1. thiourea phase I (CH<sub>4</sub>N<sub>2</sub>S): GW (G₀W₀@HSE06) computed smallest direct gap 6.342 eV
2. MnPb<sub>4</sub>Se<sub>2</sub>Te<sub>3</sub> in I4mm, no. 107: r²SCAN+rVV10 (remark: not the ground state) net magnetic moment 0.50 μB/atom
3. Cu<sub>3</sub>AsS<sub>2</sub>Se<sub>2</sub> in Fmm2, no. 42, ε<sub>biax</sub> = +1.6% in the (100) plane: CHGNet 0.3.0 (machine-learned potential) volume 20.2 Å³/atom
4. SnBa<sub>2</sub>Te<sub>3</sub> in P-3m1, no. 164: PBEsol bulk modulus 36 GPa
5. Ni<sub>7</sub>Ca<sub>3</sub>SiGe in R-3m, no. 166, R-3m site ordering, fraction of unlike pairs = 0%: r²SCAN+rVV10 formation energy -0.33 eV/atom
6. Rh<sub>3</sub>TiZr<sub>2</sub> in Immm, no. 71, +1.5% axial strain in the [001] direction: r2SCAN lattice constant a 3.177 Å, lattice constant b 4.314 Å, lattice constant c 14.97 Å, density 8.726 g/cm³, mean distance to the nearest neighbour 2.661 Å, shortest distance from Ti to its first shell of neighbours 2.611 Å
7. CBr<sub>3</sub>F (tribromofluoromethane) in Pnma, no. 62, pressure: 3 GPa: r²SCAN+D3(BJ) lattice constant a 7.815 Å, lattice constant b 9.171 Å, lattice constant c 6.074 Å, density 4.131 g/cm³, mean distance to the nearest neighbour 1.693 Å, shortest distance from F to its first shell of neighbours 1.340 Å; vs measured: CBr3F (Pnma): a = 8.493, b = 9.644, c = 6.227 Å (1.5 K, powder neutron diffraction, on the paper's own axes)
8. SrGeCl6 in R-3m: PET-MAD-S 1.6 (machine-learned potential) shear modulus (Hill average) 8.01 GPa, Young's modulus (Hill average) 20.42 GPa, elastic constant C11 17.15 GPa, elastic constant C12 5.19 GPa, elastic constant C13 13.52 GPa, elastic constant C33 73.27 GPa
9. CH4N2Se in Pmc21, on the lattice of CH4N2S: HSE06+D3 (remark: doubtful: a control may not isolate what it is meant to, or may not be quite as described) computed smallest direct gap 4.029 eV, hole mass (harmonic mean over directions) 0.942 m_e
10. ordered Sn<sub>0.5</sub>Ge<sub>0.5</sub>S<sub>0.5</sub>Se<sub>0.5</sub> in Pm, no. 6, shear strain of +2.25% between the [100] and [001] directions: HLE16 hole mass (harmonic mean over directions) 0.829 m_e
11. Rh<sub>3</sub>Mn<sub>2</sub>Cd in P4/mmm, no. 123: PET-OMat-S (machine-learned potential) (remark: without LO-TO splitting) highest zone-center phonon frequency 254 cm-1
12. NaBrF<sub>2</sub> in R-3m, no. 166, (0001) biaxial strain, ε<sub>∥</sub> = -3.6%, ε<sub>⊥</sub> = 0: r2SCAN onset of strong absorption (10 per μm) 5.432 eV, reflectance at 589 nm 6.863 %, refractive index at 589 nm 1.710, extinction coefficient at 589 nm 0.001, refractive index at 193 nm 2.763, extinction coefficient at 193 nm 1.179
13. Bi<sub>3</sub>Mg<sub>4</sub>K in P4/mmm, no. 123: HSE06 computed band gap 0.91 eV
14. PtN<sub>2</sub>O<sub>2</sub> in R-3m, no. 166: r²SCAN+D3(BJ) volume 13.4 Å³/atom
15. In<sub>2</sub>Li<sub>3</sub> in R-3m, no. 166, ε<sub>biax</sub> = +1% in the (0001) plane: r2SCAN lattice constant a 4.776 Å, lattice constant c 14.58 Å, density 4.332 g/cm³, mean distance to the nearest neighbour 2.850 Å, longest distance from Li to its first shell of neighbours 3.322 Å; vs measured: unstrained In2Li3 (R-3m): a = 4.74, c = 14.7 Å (single crystal, single-crystal X-ray diffraction)
16. Ti2W5 in C2/m, +1.6% uniaxial strain along [010]: PBEsol density of states within about 0.2 eV of the Fermi level 0.789 states/eV per atom, energy relative to the unstrained cell 3.611 meV/atom, uniaxial stress, positive in tension 4.781 GPa
17. portlandite CaH<sub>2</sub>O<sub>2</sub>: r²SCAN+rVV10 density 2.344 g/cm³, mean distance to the nearest neighbour 1.242 Å, lattice constant a 3.568 Å, lattice constant c 4.761 Å, mean distance from the O site to its first shell of neighbours 0.964 Å; vs measured: density 2.244 g/cm³ (X-ray diffraction), a = 3.6, c = 4.9 Å (CdI2 type)
18. Fe<sub>2</sub>Ba<sub>2</sub>NaN<sub>3</sub> in C2/c, no. 15: HSE06 computed smallest direct gap 1.632 eV, largest spin moment on one atom 3.099 μB
19. Y2TiAu6 in P6/mmm: LDA net magnetic moment 0.00 μB/atom
20. Co<sub>4</sub>Pt<sub>3</sub>Fe<sub>4</sub>Mn in Pmmm, no. 47: HSE06 (remark: doubtful: it relaxed to a cell whose proportions differ from the given one's by over 8%) net magnetic moment 2.12 μB/atom
21. cubic calcium metasilicate perovskite in Pm-3m, no. 221, -1.5% axial strain in the [001] direction: HSE06 computed smallest direct gap 7.000 eV, hole mass (harmonic mean over directions) 0.864 m_e, energy relative to the unstrained cell 2.008 meV/atom, uniaxial stress, positive in tension -4.604 GPa
22. BaSiN<sub>2</sub>O<sub>8</sub> in C2/m, no. 12: SevenNet-0 (machine-learned potential) (remark: without LO-TO splitting) highest zone-center phonon frequency 1120 cm-1
23. ordered Sn<sub>0.5</sub>Ge<sub>0.5</sub>InP<sub>2</sub> in Fmm2, no. 42: rMS-RPBEl volume 24.5 Å³/atom
24. BTe<sub>3</sub>O<sub>3</sub>F<sub>15</sub> in P6<sub>3</sub>/m, no. 176, ε<sub>biax</sub> = -1.5% in the (0001) plane: r²SCAN+D3(BJ) volume 13.8 Å³/atom; vs measured: unstrained BTe3O3F15 (P63/m): volume 15.40 Å³/atom (diffraction)